crystal & space group & system & method & result & experiment \\
\hline
LiSb3O8 & Immm & - & the study of doping limits (r2SCAN, against HSE06's band edges) & Fermi-level limit for hole doping, measured upward from the top of the valence band 1.58 eV; E_CBM − E_pin for n-type doping -1.84 eV & - \\
CsCuHg2Si2Te6 & P-1 & - & r2SCAN+rVV10 & calculated density 5.75 g/cc; ΔE vs. competing phases 58 meV/atom; cohesive energy 2.86 eV/atom & - \\
AcRh2Si2 & I4/mmm & - & DFT-r2SCAN & cell volume per atom 18.9 Å³/atom & - \\
GeSe & Cmcm & - & DFT-HSE06 & computed lowest direct bandgap 1.13 eV & GeSe (Pnma): smallest direct gap = 1.15 eV (single crystal, room-temperature absorption) \\
TlIn(BO3)2 & R32 & - & DFT-r2SCAN & bulk elastic modulus 157 GPa & - \\
NiRh3O8 & Fmmm & neutral vacancy on the O sublattice & DFT-r2SCAN & vacancy-induced change in total magnetic moment 2.42 Bohr magnetons & - \\
Mg12Cu2Zn7 & P-3 & (10-10) facet & DFT-r2SCAN & WF 3.61 eV & - \\
Al2CS & Pna2_1 & - & DFT-r2SCAN & shear modulus of elasticity 73 GPa; Young's modulus of elasticity 183 GPa & - \\